Computed values

Crystal; Space group; Case; Method; Remark; Result; experiment
MgScSe2I; I-4m2, tetragonal; at 1.5 GPa; r2SCAN; -; "lattice constant a 4.243 Å; lattice constant c 15.94 Å; density 4.099 g/cm³; mean distance to the nearest neighbour 2.645 Å; shortest distance from Mg to its first shell of neighbours 2.561 Å; longest distance from Mg to its first shell of neighbours 2.561 Å"; -
HfSi3O8; R3m, rhombohedral; -; WC; doubtful: it includes the strain energy of another functional's geometry; formation energy -2.82 eV/atom; -
rock salt cadmium monoxide; -; -; optB88-vdW; -; "shear modulus (Hill average) 47.54 GPa; Young's modulus (Hill average) 127.1 GPa; elastic constant C11 195.2 GPa; elastic constant C12 97.69 GPa; elastic constant C44 46.75 GPa; Poisson's ratio (Hill average) 0.337"; -
Mo4SSe7; P3m1; -0.8% biaxial strain in the (0001) plane; SevenNet-l3i5+D3(BJ) (machine-learned potential); -; volume 19.4 Å³/atom; -
ordered Ti0.5Hf0.5SSe; P3m1, trigonal; -; rev-vdW-DF2; -; formation energy -1.41 eV/atom; -
In4Sb3N; P-43m, cubic; -; PBEsol; -; volume 28.8 Å³/atom; -
La2CuAl; P4/mmm, tetragonal; -1.5% uniaxial strain along [001], other dimensions held; vdW-DF-cx; -; calculated band gap 0.00 eV; -
Ga3PNSb; Imm2, orthorhombic; -; PET-OMat-S (machine-learned potential); -; formation energy -0.05 eV/atom; -
CSi3O8; Cmmm; -; r2SCAN; -; hole mass (harmonic mean over directions) 1.374 m_e; -
C40 VSi2; P6222; +3% biaxial strain in the (0001) plane; PBEsol; -; volume 13.1 Å³/atom; unstrained VSi2 (P6422): volume = 12.82 Å³/atom (diffraction)
YNi4B; P6/mmm; +3.6% biaxial strain in the (10-10) plane, other dimensions held; LDA; -; "density of states within about 0.4 eV of the Fermi level 0.604 states/eV per atom; energy relative to the unstrained cell 40.52 meV/atom; mean in-plane stress, positive in tension 14.18 GPa"; -
Al4PAsSb2; Cm; -; PBEsol; -; mean electron effective mass 0.34 m_e; -